{"formula": "LuCo2Ni", "sg": "P4/mmm", "xc": "PET-OMat-S (machine-learned potential)", "volume per atom [A^3/atom]": 14}
{"formula": "Co9B2Ge4", "sg": "I-42m", "case": "+1.5% uniaxial strain along [001]", "xc": "DFT (r2SCAN)", "volume per atom [A^3/atom]": 11}
{"formula": "CuZnS₂O₈", "sg": "C2/m", "case": "(001) plane strained biaxially by +2.25%", "xc": "hybrid DFT (HSE06)", "volume per atom [A^3/atom]": 12}
{"formula": "TiMoS₄", "sg": "P6̄m2", "case": "(0001) plane strained biaxially by +1%", "xc": "rev-vdW-DF2", "volume per atom [A^3/atom]": 19}
{"formula": "scandium aluminate (ScAlO₃)", "sg": "R3̄c", "xc": "DFT (PBEsol)", "volume per atom [A^3/atom]": 9, "measured": "ScAlO3 (Pnma): volume 9.30 Å³/atom (diffraction)"}
{"formula": "dititanium carbide (Ti₂C)", "sg": "P3̄m1", "xc": "vdW-DF3-opt2", "volume per atom [A^3/atom]": 13}
{"formula": "NiGe2", "sg": "C2/m", "case": "+3% uniaxial strain along [100]", "xc": "DFT (PBEsol)", "volume per atom [A^3/atom]": 15}
{"formula": "ordered In₀.₂₅Ga₀.₇₅P", "sg": "P3m1", "xc": "rev-vdW-DF2", "volume per atom [A^3/atom]": 22}